Computed values

PET-OMAD-S (machine-learned potential) run on YPd in Cmcm, orthorhombic finished: volume per atom = 21.5 Å^3/atom
PBEsol run on CaLaAlSi in Amm2, orthorhombic finished: volume per atom = 25.9 Å^3/atom
PET-OMat-S (machine-learned potential) run on VIr2Zn in P4/mmm, tetragonal, -2% (001) biaxial strain finished: volume per atom = 13.8 Å^3/atom
r²SCAN run on AgSnGaF6 in P312, trigonal finished: volume per atom = 15.1 Å^3/atom
r²SCAN run on In3SbSe2 in Fmmm finished: volume per atom = 26.2 Å^3/atom
rMS-RPBEl run on TaRu5Si4 in P4/mmm, tetragonal finished: volume per atom = 13.0 Å^3/atom
rVV10 run on HfSn2SSe5 in P3m1, trigonal finished: volume per atom = 26.1 Å^3/atom
PBEsol run on Nb2SiP in P4mm, tetragonal finished: volume per atom = 15.3 Å^3/atom
HSEsol+SOC run on Y3N2 in P-3m1, trigonal finished: volume per atom = 17.9 Å^3/atom
r2SCAN+rVV10 run on ScZn2SbS5O in P1, triclinic finished: volume per atom = 18.5 Å^3/atom
M06-SX run on La2Hf2O7 (lanthanum hafnate) in C2/m, monoclinic finished: volume per atom = 18.0 Å^3/atom
BEEF-vdW run on LaRh2Pt3 in Cmmm finished: volume per atom = 18.8 Å^3/atom
PBEsol run on Be4S3O in P-43m, cubic finished: volume per atom = 12.1 Å^3/atom
HSE06 run on Ba4Pt in Pm-3m, cubic finished: volume per atom = 52.6 Å^3/atom
LDA run on Cs2MgPbTe4 in I-42m, tetragonal finished: volume per atom = 36.8 Å^3/atom
r²SCAN run on Li4MgZn3As4 in P-43m, cubic finished: volume per atom = 17.8 Å^3/atom
MACE-MPA-0 (machine-learned potential) run on V2Sn in I4/mmm, tetragonal, pressurized to 6 GPa finished: volume per atom = 15.4 Å^3/atom
revTPSS run on CsRb2KH4 in P4/mmm, tetragonal, -4.5% (001) biaxial strain finished: volume per atom = 25.8 Å^3/atom
PBEsol run on SrCaHf2O6 in Imm2, orthorhombic finished: volume per atom = 13.1 Å^3/atom
PBEsol run on B5N2As3 in Imm2, orthorhombic finished: volume per atom = 10.1 Å^3/atom
HSE06 run on GaAl3N2P2 in P3m1, trigonal, +1.5% (0001) biaxial strain finished: volume per atom = 15.6 Å^3/atom
LDA run on FeAsTe in P21/c, -2% uniaxial strain along [010] finished: volume per atom = 17.0 Å^3/atom
TM run on CdPtSn2O6 in Cmmm, orthorhombic finished: volume per atom = 12.8 Å^3/atom
optB88-vdW run on TiSe2 (titanium diselenide) in R-3m, rhombohedral finished: volume per atom = 22.9 Å^3/atom [experimental value: TiSe2 (P-3m1): volume = 21.80 Å³/atom (diffraction)]
MACE-MPA-0 (machine-learned potential) run on VCoSi in P-62m, hexagonal finished: volume per atom = 12.0 Å^3/atom [experimental value: VCoSi (Pnma): volume = 12.23 Å³/atom (293 K, diffraction)]
MS-PBEl run on ScIn2AlN4 in Pmm2, orthorhombic finished: volume per atom = 11.5 Å^3/atom
r²SCAN run on ZnNbF6 in P312, trigonal, +1.6% (0001) biaxial strain finished: volume per atom = 13.0 Å^3/atom
rigid-ion Morse (force field) run on CaIrO3-type magnesium metasilicate finished: volume per atom = 8.7 Å^3/atom [experimental value: MgSiO3 (Pbca): volume = 10.40 Å³/atom (diffraction)]
PBEsol run on Y2Ni2GeSi in P-6m2 finished: volume per atom = 17.5 Å^3/atom
OFR2 run on magnesium metagermanate ilmenite finished: volume per atom = 9.7 Å^3/atom [experimental value: volume = 9.67 Å³/atom (diffraction)]
PET-OMat-S (machine-learned potential) run on BaSr2Mg2As4 in C2/m, monoclinic finished: volume per atom = 28.3 Å^3/atom
r²SCAN run on ordered Zr1.75Ti0.25N in Imm2, orthorhombic finished: volume per atom = 15.7 Å^3/atom